Calculated properties

Q: What does DFT (PBE) give for V_Ti⁰ in TiPtGe (R3m, rhombohedral) (biaxially strained by -0.5% in the (111) plane, cell of 24 atoms)?
A: The calculated max. energy gap near E_F is 0.470 eV and the calculated gap between the highest occupied and lowest unoccupied levels is 0.000 eV.

Q: What does PBE+D4 give for AgAu₃As₄O₁₂ (C2, monoclinic) (remark: doubtful)?
A: The m_h* (harmonic average over directions) is 4.693 m_0.

Q: What does r2SCAN+D3(BJ) give for zinc-blende indium monoarsenide (F4̄3m, cubic)?
A: The calculated band gap is 0.16 eV.
As measured, it has a band gap of 0.36 eV (sphalerite, at Γ).

Task: estimate the rev-vdW-DF2 result for GeBiSbTe₄ (R3m, rhombohedral) (remark: doubtful: it includes the strain energy of another functional's geometry).
Answer: E_form -0.14 eV/atom

Q: What does DFT-LDA give for the (100) surface of Cu₃Al (Pmmn, orthorhombic) (6.4 Å thick film)?
A: The mean density of states in a window of roughly ±0.2 eV centred on E_F is 0.416 states/eV per atom.

Task: estimate the DFT-LDA result for the (112̄0) surface of Ga₂AlSb₃ (P3m1, trigonal) (4.3 Å thick film).
Answer: surface energy 0.57 J/m²

Task: estimate the DFT (PBEsol) result for the (010) surface of MnP-type platinum monosilicide (7.2 Å thick film).
Answer: surface energy 1.70 J/m²

Task: estimate the DFT (PBE) result for the (110) surface of ordered In₀.₂Al₀.₈ (I4/mmm, tetragonal) (4.2 Å thick film).
Answer: average nearest-neighbor distance 2.866 Å, film thickness t from the outermost nuclear positions 2.789 Å and minimum nearest-neighbour distance 2.771 Å

Q: What does DFT (PBEsol) give for a neutral Se-on-Pb antisite (next to 2 S and 4 Se) in Pb2SSe (P4/mmm) (32-atom cell)?
A: The average outward displacement of the defect's nearest neighbors is -0.036 Å and the greatest distance moved by any host atom is 0.293 Å.

Task: estimate the DFT (PBE) result for the (112̄0) surface of rhombohedral elemental bismuth (R3̄m, rhombohedral) (11.5 Å thick film).
Answer: average nearest-neighbor distance 2.999 Å, film thickness t from the outermost nuclear positions 8.791 Å and minimum nearest-neighbour distance 2.921 Å

Task: estimate the DFT (r2SCAN) result for Na2CaOF2 (P4/mmm).
Answer: calculated max. energy gap near E_F 2.507 eV and calculated gap between the highest occupied and lowest unoccupied levels 2.507 eV

Q: What does DFT (PBE) give for Ga₃Al₂As₂Sb₃ (R3m, rhombohedral)?
A: The unit-cell parameter a is 4.259 Å, the unit-cell edge length c is 52.16 Å, the mass density is 4.731 g/cm3, the average nearest-neighbor distance is 2.575 Å and the minimum nearest-neighbour distance is 2.494 Å.

Q: What does DFT (PBE) give for the (001) surface of W₂MoSi₆ (C222, orthorhombic) (13.2 Å thick film)?
A: The WF is 4.26 eV.

Task: estimate the DFT (PBE) result for Cᵢ⁰ in silver monoxide (AgO) (P4₂/mmc, tetragonal) (32-atom supercell).
Answer: mean density of states in a window of roughly ±0.4 eV centred on E_F 0.432 states/eV per atom

Task: estimate the PET-OMat-S (machine-learned potential) result for In_Sc⁰ (site 3 of 3) in Sc₆InN₇ (Immm, orthorhombic) (pure-element reservoirs, 28-atom supercell).
Answer: energy of formation 4.57 eV

Q: What does DFT (r2SCAN) give for the (001) surface of pyrite-type nickel disulphide (Pa3̄, cubic) (11.0 Å thick film)?
A: The mean density of states in a window of roughly ±0.2 eV centred on E_F is 0.645 states/eV per atom.

Q: What does WC give for ordered Mg₀.₆Zn₀.₄O (Immm, orthorhombic)?
A: The calculated max. energy gap near E_F is 2.318 eV and the calculated gap between the highest occupied and lowest unoccupied levels is 2.318 eV.

Task: estimate the HSE06@PBE result for the (0001) surface of α-gallia (R3̄c, rhombohedral) (9.0 Å thick film).
Answer: calculated band gap 4.63 eV
In experiments on bulk Ga2O3 (α, corundum, R-3c), the band gap is 5.1 eV.

Task: estimate the DFT (PBEsol) result for the (11-20) surface of Mg3ZnS4 (P-6m2) (6.3 Å film).
Answer: surface energy 0.54 J/m²

Q: What does PET-OMat-S+D3(BJ) (machine-learned potential) give for AgGaBr4 (C2/m) (remark: without LO-TO splitting)?
A: The highest phonon wavenumber at q = 0 (without LO–TO splitting) is 229 1/cm.

Task: estimate the DFT (PBEsol) result for BaSrH₃NO₆ (P6̄, hexagonal) (remark: doubtful).
Answer: m_h* (harmonic average over directions) 1.832 m_0

Task: estimate the DFT (PBEsol) result for Pb2HfTiO6 (I4/m).
Answer: atomic volume 12.9 Å^3/atom

Task: estimate the DFT (r2SCAN) result for Se substituting for C in Nb2WCN2 (P3m1) (1 in 4) (remark: doubtful: it includes the strain energy of another functional's geometry).
Answer: substitution energy 3.56 eV

Q: What does DFT (PBE) give for PbB2GeO6 (R-3)?
A: The unit-cell parameter a is 4.850 Å and the unit-cell edge length c is 16.84 Å.

Q: What does DFT (r2SCAN) give for double perovskite strontium aluminum tantalate (remark: doubtful: it includes the strain energy of another functional's geometry)?
A: The E_form is -3.35 eV/atom.

Q: What does HSE06@PBE give for the (100) surface of InAl₂P₃ (I4̄m2, tetragonal) (5.9 Å thick film)?
A: The calculated band gap is 1.07 eV.

Q: What does HSE06@PBE give for the (112̄0) surface of SrGaSiH (P3m1, trigonal) (6.3 Å thick film)?
A: The calculated lowest direct bandgap is 0.981 eV.

Task: estimate the optB88-vdW result for the (010) surface of HfTiSi2 (Pmc21) (5.1 Å film).
Answer: mean density of states in a window of roughly ±0.2 eV centred on E_F 1.136 states/eV per atom

Task: estimate the DFT (r2SCAN) result for Pd4Ni2Sn3 (Amm2).
Answer: mass density 10.26 g/cm3, average nearest-neighbor distance 2.610 Å, unit-cell parameter a 3.267 Å, lattice parameter b 12.34 Å, unit-cell edge length c 7.217 Å and average bond length from Sn to its 9 closest atoms 2.691 Å

Q: What does PBE+D3(BJ) give for V_S⁰ in MoSSe (P6₃mc, hexagonal) (24-atom supercell)?
A: The average outward displacement of the defect's nearest neighbors is -0.028 Å and the greatest distance moved by any host atom is 0.036 Å.

Task: estimate the DFT (r2SCAN) result for V_As⁰ (5-fold site) in tantalum diarsenide (TaAs₂) (C2/m, monoclinic) (36-atom supercell).
Answer: calculated gap between the highest occupied and lowest unoccupied levels 0.000 eV

Q: What does PET-MAD-S 1.6 (machine-learned potential) give for Li4NH (I41/a)?
A: The atomic volume is 9.6 Å^3/atom.
In experiments on it, the volume is 9.79 Å³/atom (293 K, diffraction).